Computed values

1. 2H-InAs, -1% isotropic strain within the (11-20) plane: DFT-PBEsol (remark: without LO-TO splitting) highest optical phonon frequency at Γ 214 cm⁻¹; vs experimental value: InAs (P63mc): highest zone-centre phonon = 217.2 cm⁻¹ (nanostructure, 78 K, Raman scattering)
2. trigonal YLuAl2O6 [P-3m1]: MACE-MPA-0 (machine-learned potential) lowest optical phonon frequency at Γ (imaginary shown as negative) 95.71 cm⁻¹
3. D03 Fe3Al, under 5 GPa: DFT (LDA) magnetic moment per atom 1.36 μB/atom; vs experimental value: Fe3Al (Fm-3m) at ambient pressure: saturation moment per atom = 1.3 μB
4. monoclinic Ga3AlN4 [Cm]: WC theoretical minimum direct band gap 2.470 eV; vs experimental value: Ga3AlN4 (alloy, P63mc): band gap = 3.95 eV (film, 106 nm, 300 K, spectroscopic ellipsometry)
5. cubic RuAl [Pm-3m], at the lattice parameters of NiAl: DFT-PBEsol N(E) within ~0.2 eV of EF 0.654 states/eV per atom, Voigt–Reuss–Hill shear modulus 166.2 GPa, Hill-averaged Young's modulus 431.9 GPa, elastic stiffness coefficient c11 530.6 GPa, elastic stiffness coefficient c12 272.6 GPa, elastic stiffness coefficient c44 196.9 GPa; vs experimental value: unstrained RuAl (Pm-3m): shear modulus = 106 GPa (polycrystal, experimental column of Table 8); unstrained RuAl (B2, Pm-3m): Young's modulus = 267 GPa
6. trigonal Zr2SSeTe2 [P3m1], uniaxially strained by +1% along [1-100]: PBE+D3(BJ) volume 26.2 Å³/atom
7. monoclinic Zr2Ti2Si3Ge [Pm], +1.2% isotropic strain within the (100) plane: DFT (LDA) N(E) within ~0.2 eV of EF 0.335 states/eV per atom, E(ε) − E(0) 3.993 meV atom⁻¹, mean biaxial stress (tension positive) 3.310 GPa
8. monoclinic CdSn5O6 [Cm]: vdW-DF directionally averaged hole effective mass (harmonic mean) 1.155 m_e